Computed values

Crystal, Space group, System, Method, Remark, Result, lab value
trigonal LuF3 (lutetium(III) fluoride), P-3m1, uniaxial strain ∥ [0001]: -1.2%, SevenNet-0 (machine-learned potential), without LO-TO splitting, maximum zone-center phonon frequency (no LO-TO splitting) 445 1/cm, "unstrained LuF3 (Pnma): highest zone-centre phonon = 528 cm⁻¹ (295 K, polarized Raman)"
spinel tritin tetranitride, -, -, PBE, doubtful, mh* (harmonic average over directions) 0.818 m0, -
cubic Al (aluminium), Fm-3m, -1.2% biaxial strain parallel to (110), LDA, doubtful: it includes the strain energy of another functional's geometry, strain energy -1.400 meV atom⁻¹, -
Hf3N2O3, Cmcm, +0.75% uniaxial strain along [001], r²SCAN, -, cell volume per atom 13.8 Å³ per atom, -
Al2NP, R3m, +0.8% uniaxial strain along [1-100], r2SCAN+D3(BJ)-ATM, -, softest optical mode frequency at q = 0 (negative if unstable) 162.2 1/cm, -
Ba3TiO5, I4/mcm, at 4 GPa, PBEsol, -, electron effective mass 1.27 m0, -
Sn6MgZnO8, -, "sheet, +2% biaxial strain in its plane", r²SCAN, doubtful, IP 4.97 eV, -
hexagonal MgS2, P63/mmc, -, HSE06, -, computed band gap Eg 2.07 eV, -
orthorhombic NbScBa2O6, Pmm2, -1.2% biaxial strain parallel to (010), rev-vdW-DF2, -, computed lowest direct bandgap 1.235 eV, -
cubic lanthanum aluminium oxide, Pm-3m, uniaxial strain ∥ [110]: +3%, GW (G₀W₀@PBE), -, computed lowest direct bandgap 4.562 eV, "unstrained LaAlO3 (R-3c): band gap = 5.6 eV (single crystal, optical measurement)"
Cd2ZnTe3, Imm2, -, r²SCAN, -, heat of formation -0.56 eV atom⁻¹, -
orthorhombic CuPtCoTi, Pmmm, at the lattice parameters of TiCoPtAl, PBE, doubtful, "near-Fermi-level density of states (DOS, window half-width ≈ 0.2 eV) 0.230 states/eV per atom", -
SnSe2 (stannic selenide), -, atomically thin sheet, PBE, -, computed lowest direct bandgap 1.098 eV, -
ScCdInO4, R3m, -, LDA, -, Debye temperature (elastic) 357.1 K, -
monoclinic Nb2TaCN2, C2, -, PBEsol, "doubtful: the k-mesh, or the interpolation on it, may be too coarse", "near-Fermi-level density of states (DOS, window half-width ≈ 0.2 eV) 0.419 states/eV per atom", -
SD-Li2PNO2, -, -, r²SCAN, -, cell volume per atom 9.5 Å³ per atom, -
trigonal In2AuPd2Ag, P3m1, -0.8% biaxial strain parallel to (11-20), PBE, -, "near-Fermi-level density of states (DOS, window half-width ≈ 0.2 eV) 0.371 states/eV per atom", -
monoclinic Bi2In3Ag3, Pm, +1% biaxial strain parallel to (001), PBEsol, -, cell volume per atom 23.6 Å³ per atom, -
kesterite copper zinc tin selenide, I-4, uniaxial strain ∥ [110]: +2%, PET-OMAD-S (machine-learned potential), -, strain energy 1.782 meV atom⁻¹; uniaxial tensile stress (negative in compression) 1.266 GPa, -
HfCu2Al, P4mm, -, r²SCAN, without LO-TO splitting, maximum zone-center phonon frequency (no LO-TO splitting) 296 1/cm, -
EuPb3, P4/mmm, -, MACE-MPA-0 (machine-learned potential), -, cell volume per atom 30.6 Å³ per atom, EuPb3 (Pm-3m): volume = 29.74 Å³/atom (diffraction)
Pb2HfTiO6, Pmm2, -, PBEsol, doubtful, electron effective mass 1.02 m0, -
HfSnSi2O8, I-4m2, -, LDA, -, mh* (harmonic average over directions) 2.022 m0, -
orthorhombic Au4CeSi2, Cmmm, -1.5% biaxial strain parallel to (100), PBE, -, distance from silicon to the furthest atom in its first coordination sphere 2.535 angstrom; strain perpendicular to the (100) plane 1.594 %, -